Calculated properties

When Co3PdSi4 (space group R3, No. 146) is calculated with DFT-PBE, the unit cell dimension a is 6.389 Å, the unit cell dimension c is 7.957 Å, the ρ is 7.005 g/cm³, the mean nearest-neighbour (NN) spacing is 2.349 Å, the shortest Co–neighbor distance in the first coordination shell is 2.337 Å and the longest Co–X distance (X = first-shell neighbor) is 2.818 Å.
We ran rev-vdW-DF2 on ordered GeS0.125Se0.875 (space group Pm, No. 6) (biaxial ε∥ = +1.2%, (001) plane) and found that its unit cell dimension a is 4.445 Å, its lattice constant b is 7.821 Å, its unit cell dimension c is 10.93 Å, its ρ is 5.095 g/cm³, its mean nearest-neighbour (NN) spacing is 2.556 Å and its shortest S–neighbor distance in the first coordination shell is 2.447 Å.
We ran DFT-PBEsol on Cl12Cs4HfTi (space group R-3m, No. 166) (pressurized to 4 GPa) and found that its unit cell dimension a is 6.828 Å, its unit cell dimension c is 33.41 Å, its ρ is 4.370 g/cm³, its mean nearest-neighbour (NN) spacing is 2.598 Å, its shortest Cs–neighbor distance in the first coordination shell is 3.391 Å and its longest Cs–X distance (X = first-shell neighbor) is 3.434 Å.
We ran DFT-PBEsol on rock-salt HfN (space group Fm-3m) (at 4 GPa) and found that its unit cell dimension a is 4.477 Å, its ρ is 14.25 g/cm³, its mean nearest-neighbour (NN) spacing is 2.238 Å, its shortest Hf–neighbor distance in the first coordination shell is 2.238 Å, its longest Hf–X distance (X = first-shell neighbor) is 2.238 Å and its relative volume change is -1.330 %. Experiment gives HfN (Fm-3m) at ambient pressure a density of 13.7 g/cm³. Experiment gives HfN (cubic, Fm-3m) at ambient pressure a = 4.51 Å (powder).
When SiO2 (silicon(IV) oxide) (space group C2221, No. 20) is calculated with DFT-r2SCAN, the unit cell dimension a is 4.941 Å, the lattice constant b is 8.843 Å, the unit cell dimension c is 8.203 Å, the ρ is 2.227 g/cm³, the mean nearest-neighbour (NN) spacing is 1.607 Å and the shortest O–neighbor distance in the first coordination shell is 1.602 Å. Experiment gives SiO2 (C2221) a = 5.034, b = 8.755, c = 8.212 Å (diffraction, on the paper's own axes) and a density of 2.26 g/cm³ (α-tridymite).
When RbAgCoO2 (space group Cccm) is calculated with PBE+U, the unit cell dimension a is 9.646 Å, the lattice constant b is 10.47 Å and the unit cell dimension c is 6.634 Å.
When Bi2S3Sb (space group P-3m1, No. 164) (pressurized to 1 GPa) is calculated with DFT (LDA), the unit cell dimension a is 4.375 Å, the unit cell dimension c is 8.202 Å, the ρ is 7.766 g/cm³, the mean nearest-neighbour (NN) spacing is 2.863 Å, the shortest Sb–neighbor distance in the first coordination shell is 2.846 Å and the longest Sb–X distance (X = first-shell neighbor) is 2.846 Å.
We ran DFT-PBEsol on CdP2Ru (space group R3m, No. 160) and found that its unit cell dimension a is 3.806 Å, its unit cell dimension c is 19.39 Å, its ρ is 5.640 g/cm³ and its mean nearest-neighbour (NN) spacing is 2.296 Å.
When HfO8Ti2W (space group Pmm2, No. 25) (biaxial ε∥ = +1.5%, (001) plane) is calculated with DFT-PBEsol, the unit cell dimension a is 4.020 Å, the lattice constant b is 6.476 Å, the unit cell dimension c is 8.011 Å, the ρ is 4.666 g/cm³, the mean nearest-neighbour (NN) spacing is 1.881 Å and the shortest Ti–neighbor distance in the first coordination shell is 1.787 Å.
We ran DFT-PBE on C5Ti4W (space group R-3m, No. 166) (biaxial ε∥ = +2%, (10-10) plane) and found that its unit cell dimension a is 3.057 Å, its unit cell dimension c is 38.47 Å, its ρ is 6.864 g/cm³, its mean nearest-neighbour (NN) spacing is 2.164 Å, its shortest W–neighbor distance in the first coordination shell is 2.176 Å and its longest W–X distance (X = first-shell neighbor) is 2.198 Å.
When brannerite-type ZnV2O6 (space group C2/m) (at 4 GPa) is calculated with DFT-r2SCAN, the unit cell dimension a is 9.167 Å, the lattice constant b is 3.489 Å, the unit cell dimension c is 6.454 Å, the ρ is 4.611 g/cm³, the mean nearest-neighbour (NN) spacing is 1.742 Å and the shortest O–neighbor distance in the first coordination shell is 1.670 Å. As measured, ZnV2O6 (C2) at ambient pressure has a density of 4350 kg/m³. As measured, ZnV2O6 (monoclinic ambient phase, C2/m) has a = 9.265, b = 3.524, c = 6.589 Å (300 K, powder XRD, on the paper's own axes).
When CdSe5 (space group Pmn21, No. 31) is calculated with PBE+D3(BJ), the unit cell dimension a is 7.674 Å, the lattice constant b is 7.148 Å, the unit cell dimension c is 6.989 Å, the ρ is 4.395 g/cm³ and the mean nearest-neighbour (NN) spacing is 2.422 Å.